We ran r2SCAN+U on CrVO4 [Cmmm, no. 65] and found that its magnetization M is 0.5 Bohr magnetons per atom.
We ran HSEsol on K4La7Cl25 [Pm, no. 6] and found that its magnetization M is 0.0 Bohr magnetons per atom.
Measurements on Ba0.5Sr0.5TiO3 (alloy, Pm-3m) find an optical gap of 3.96 eV (film). When ordered Ba0.5Sr0.5TiO3 [C2221, no. 20] is calculated with r2SCAN, the theoretical bandgap energy is 2.7 eV.
When NaSbSe2 [R-3m, no. 166] is calculated with r2SCAN+rVV10, the average volume per atom is 25 Å^3/atom.
We ran G0W0@r2SCAN on y-Y2Si2O7 (start: r²SCAN) and found that its lowest direct E_g^QP (G0W0 from r2SCAN) is 8.29 eV and its offset of the smallest direct gap above the band gap in G0W0 starting from r2SCAN is 0.13 eV.
When MnO(SO4) [P4/n, no. 85] is calculated with r2SCAN+U, the magnetization M is 0.0 Bohr magnetons per atom.
We ran r2SCAN on monoclinic YbNbO4 and found that its density is 7.67 g/cm³, its E_compound − E_competing phases is -96 meV/atom and its cohesive energy is 6.57 eV atom⁻¹.
We ran HSE06 on double perovskite Ba2ZnReO6 and found that its theoretical direct gap E_g^dir is 1.38 eV.
When LiAlSe2 (Pna21) is measured, the band gap is 3.6 eV (powder, optical band gap). When LiAlSe2 [Cmmm] is calculated with HSE06, the theoretical bandgap energy is 3.2 eV.
We ran r2SCAN on CrV2O7 [P-1, no. 2] and found that its density is 2.77 g/cm³, its E_compound − E_competing phases is 41 meV/atom and its cohesive energy is 5.62 eV atom⁻¹.
In experiments on ThOF2 (phase not stated), the density is 9.1 g/cm³. When ThOF2 [P63/mmc, no. 194] is calculated with PBE, the density is 8.98 g/cm³, the E_compound − E_competing phases is 60 meV/atom and the cohesive energy is 6.91 eV atom⁻¹.
We ran r2SCAN on InCr2TaO8 [Imm2] and found that its density is 6.71 g/cm³, its E_compound − E_competing phases is 120 meV/atom, its cohesive energy is 5.63 eV atom⁻¹ and its Fermi-level density of states is 0.16 per eV per atom.
We ran r2SCAN on WMnFeB2 [Cmmm, no. 65] and found that its average volume per atom is 10 Å^3/atom.
When CsIrO4 [Pbcm, no. 57] is calculated with r2SCAN, the average volume per atom is 15 Å^3/atom.
We ran HSEsol on AgBeSiP5 [I-4, no. 82] and found that its magnetization M is 0.0 Bohr magnetons per atom.
We ran r2SCAN+D4 on IrAsTe [P213] and found that its average volume per atom is 20 Å^3/atom.
We ran HSE06 on RbGe3AsS5 [P1, no. 1] and found that its theoretical bandgap energy is 2.1 eV.
We ran r2SCAN+rVV10 on Sr2FeO3Br [P4/nmm] and found that its theoretical bandgap energy is 2.0 eV.
When NaBeP [P4/nmm, no. 129] is calculated with LAK, the theoretical bandgap energy is 2.3 eV.
We ran r2SCAN+U+rVV10 on Mn3Cl5F [P-1, no. 2] and found that its average volume per atom is 20 Å^3/atom.
We ran r2SCAN on CaMn2Sb2 [P-3m1, no. 164] and found that its energy liberated on incorporation of N2 is 1.64 eV per molecule and its N2 uptake by weight in the first reaction step is 2.4 %.
We ran r2SCAN+rVV10 on Rb3Mg2Cl2F9 [I4/mmm, no. 139] and found that its B_0 is 43 GPa.
When Na2Cd2O3 [I41md] is calculated with r2SCAN+U, the ΔH_f is -1.4 eV atom⁻¹.
In experiments on KSi2BO6 (P212121), the volume is 12.23 Å³/atom (diffraction). We ran r2SCAN on KSi2BO6 [P1, no. 1] and found that its average volume per atom is 12 Å^3/atom.
We ran r2SCAN on MgRhGa [P4/nmm, no. 129] and found that its theoretical bandgap energy is 0.0 eV.
We ran r2SCAN+U on LiV2O5 [P1, no. 1] (remark: the magnetic order is undecided) and found that its largest site-resolved magnetic moment is 0.71 μB, its saturation magnetisation μ_0M_s is 0.13 T and its lowest energy among non-FM spin configurations, referenced to FM is 0.0 meV per magnetic atom.
We ran PBEsol+U+V (U and V by linear response) on ε-FeO(OH) (element: Fe) and found that its highest PBEsol+U+V on-site magnetic moment is 3.87 μB.
When ZrOTe [P4/nmm] is calculated with r2SCAN, the theoretical direct gap E_g^dir is 1.20 eV.
We ran r2SCAN on Mg4TlSb2As [P4/mmm, no. 123] and found that its ΔH_f is -0.5 eV atom⁻¹.
We ran r2SCAN+rVV10 on KNbCl6 [P312, no. 149] and found that its theoretical direct gap E_g^dir is 2.65 eV.
When LiMn2F6 [Cmmm, no. 65] is calculated with r2SCAN+U, the magnetization M is 1.0 Bohr magnetons per atom.
We ran r2SCAN on MgW3N6 [P63/mmc, no. 194] and found that its shear modulus G is 229 GPa and its Young modulus is 557 GPa.